Experimentally, unstrained CaAg2 (Imma) has a volume of 23.05 Å³/atom (diffraction). Within LDA, CaAg2 (#74) ((010)-plane biaxial strain: -3%) is found to have a volume of 20.8 Å³/atom.
In the lab, Ba2InAlO5 (P63/mmc) shows a volume of 15.78 Å³/atom (diffraction). Ba2InAlO5 (#74) was studied in MACE-MPA-0 (machine-learned potential), where its volume equals 15.9 Å³/atom.
Sr2Au2MgO2Se2 (I4/mmm) was studied in r²SCAN+D3(BJ)-ATM, where its volume equals 18.1 Å³/atom.
Within MACE-MPA-0 (machine-learned potential), IrSb (P63/mmc) (+3.6% uniaxial strain along [1-100], other dimensions held) is found to have a lowest optical phonon at the zone centre (negative if imaginary) of 58.37 cm⁻¹.
Na2InSbI3Br3 (#1) was studied in GGA-PBEsol, where its volume equals 36.3 Å³/atom.
Within rev-vdW-DF2, Y3C (Immm) is found to have a formation energy of -0.21 eV/atom.
Experiment gives unstrained Pt2Si (I4/mmm) a volume of 15.49 Å³/atom (diffraction). tetragonal Pt2Si (+2% axial strain in the [001] direction) was studied in MACE-MPA-0 (machine-learned potential), where its volume equals 15.7 Å³/atom.
MgCu2SiSeTe3 (#8) ((001)-plane biaxial strain: +1.5%) was studied in HSE, where its longest distance from Se to its first shell of neighbours equals 2.642 Å and its strain normal to the (001) plane equals -1.881 %.